Q: What does DFT-PBE give for LaScBiAlO$_6$ in R3 (under uniaxial strain of -1.2% in the [1$\bar{1}$00] direction)?
A: The lattice constant a is 5.729 Å, the lattice constant c is 13.95 Å, the density is 6.427 g/cm³, the mean distance to the nearest neighbour is 2.043 Å, the shortest distance from Sc to its first shell of neighbours is 2.102 Å and the longest distance from Sc to its first shell of neighbours is 2.227 Å.

Q: What does DFT-PBEsol give for TaNb$_3$P$_4$ in C2 (under uniaxial strain of -0.5% in the [100] direction)?
A: The lattice constant a is 4.670 Å, the lattice constant b is 11.31 Å, the lattice constant c is 4.692 Å, the density is 7.817 g/cm³, the mean distance to the nearest neighbour is 2.513 Å and the shortest distance from Ta to its first shell of neighbours is 2.513 Å.

Task: estimate the PBE+U result for RbNiAlF6 in Imma.
Answer: lattice constant a 7.112 Å, lattice constant b 7.209 Å and lattice constant c 10.10 Å

Q: What does DFT-PBE give for LiNbO3-type magnesium metasilicate (under uniaxial strain of -3% in the [0001] direction)?
A: The lattice constant a is 4.904 Å, the lattice constant c is 12.19 Å, the density is 3.939 g/cm³, the mean distance to the nearest neighbour is 1.819 Å, the shortest distance from Mg to its first shell of neighbours is 2.013 Å and the longest distance from Mg to its first shell of neighbours is 2.163 Å.
In experiments on unstrained MgSiO3 (phase not stated), the density is 3.192 g/cm³ (298 K, monoclinic crystals).

Q: What does DFT-PBEsol give for MgScGaO4 in R3m (-0.5% uniaxial strain along [0001])?
A: The lattice constant a is 3.304 Å, the lattice constant c is 24.92 Å, the density is 4.291 g/cm³, the mean distance to the nearest neighbour is 1.970 Å, the shortest distance from O to its first shell of neighbours is 1.909 Å and the longest distance from O to its first shell of neighbours is 2.157 Å.

Task: estimate the DFT-PBEsol result for CdBiS2Cl in Pnma (-3% biaxial strain in the (100) plane).
Answer: lattice constant a 9.749 Å, lattice constant b 3.836 Å, lattice constant c 12.14 Å, density 6.157 g/cm³, mean distance to the nearest neighbour 2.612 Å and shortest distance from Cl to its first shell of neighbours 2.638 Å
Experiment gives CdBiS2Cl (Pnma) a = 9.541 Å (293.15 K, X-ray diffraction, on the paper's own axes).

Q: What does DFT-PBEsol give for Ba$_2$TiSnO$_6$ in P4/mmm (pressure: 16 GPa)?
A: The lattice constant a is 5.567 Å, the lattice constant c is 3.951 Å, the density is 7.285 g/cm³, the mean distance to the nearest neighbour is 2.107 Å, the shortest distance from Ba to its first shell of neighbours is 2.783 Å and the longest distance from Ba to its first shell of neighbours is 2.789 Å.

Q: What does DFT-PBEsol give for Co6AsP in C2 (-1% biaxial strain in the (010) plane)?
A: The lattice constant a is 12.32 Å, the lattice constant b is 4.431 Å, the lattice constant c is 8.686 Å, the density is 8.854 g/cm³, the mean distance to the nearest neighbour is 2.226 Å and the shortest distance from As to its first shell of neighbours is 2.253 Å.